DFT results

At the PET-MAD-S 1.6 (machine-learned potential) level, NaInBr4 (space group No. 166) shows an elastic modulus C11 of 29.59 GPa, an elastic modulus C12 of 41.24 GPa, an elastic modulus C13 of 19.00 GPa, an elastic modulus C33 of 32.21 GPa and an elastic modulus C44 of 15.86 GPa. At the PBE level, VAsBr (space group No. 65) shows a DOS near EF (about ±0.4 eV) of 0.601 states/eV per atom and a maximum atom-resolved spin moment of 1.683 μ_B. At the PBEsol level, TaW3O8 (space group No. 47) ((100) biaxial strain, ε∥ = -2.25%, ε⊥ = 0) shows a DOS near EF (about ±0.4 eV) of 0.374 states/eV per atom, a strain energy of 29.06 meV per atom and an average of the two in-plane principal stresses (tension taken as positive) of -19.23 GPa. According to PBE, Nb6Cr3Ni3C2 (space group No. 44) has a maximum atom-resolved spin moment of 0.000 μ_B. According to SevenNet-0 (machine-learned potential), NiAuAg2In2 (space group No. 156) has a mean atomic volume of 18.1 A^3/atom. According to PET-MAD-S 1.6 (machine-learned potential), Cu4BN2Cl (space group No. 123) (remark: without LO-TO splitting) has a highest Γ-point phonon frequency of 1444 cm⁻¹. At the rVV10 level, MoSeTe (space group No. 164) shows a Voigt–Reuss–Hill shear modulus of 27.87 GPa, an E_Hill of 69.10 GPa, an elastic modulus C11 of 134.6 GPa, an elastic modulus C12 of 34.50 GPa and an elastic modulus C13 of 14.01 GPa. According to rSCAN, aluminum antimonide (AlSb) (space group No. 216) (remark: without LO-TO splitting) has a highest Γ-point phonon frequency of 315 cm⁻¹. Experimentally, AlSb (F-43m) has a highest zone-centre phonon of 319 cm⁻¹ (infrared reststrahlen reflectivity).